formula & space group & system & functional & calculated minimum direct energy gap [eV] & lab value \\
\hline
ordered MoSSe₀.₂₅Te₀.₇₅ & P3m1, no. 156 & - & PBE0 & 1.557 & - \\
GaAl₂BN₄ & P6̄m2, no. 187 & at p = 2 GPa & HSE06+D3(BJ) & 3.151 & - \\
titanium dioxide & P3₂21, no. 154 & - & PBE0 & 5.901 & TiO2 (anatase, I41/amd): smallest direct gap = 3.5 eV \\
high quartz (silica) & - & (101̄0) in-plane biaxial strain of +0.75% & SCAN & 6.324 & unstrained SiO2 (P42/mnm): optical gap = 8.75 eV (single crystal, 290 K, optical absorption threshold) \\
platinum diselenide & - & 2D form & HSE06 & 2.197 & - \\
ordered Mg₀.₂₅Cd₀.₇₅S & Pm, no. 6 & - & HSE06@PBE & 2.510 & - \\
Mg₃AsH₃ & Pm3̄m, no. 221 & keeping the Mg₃PH₃ lattice & HSE06@PBE & 3.427 & - \\
aluminum arsenide & - & under uniaxial strain of -0.75% in the [111] direction & WC & 1.832 & unstrained AlAs (zincblende, F-43m): smallest direct gap = 2.95 eV (300 K) \\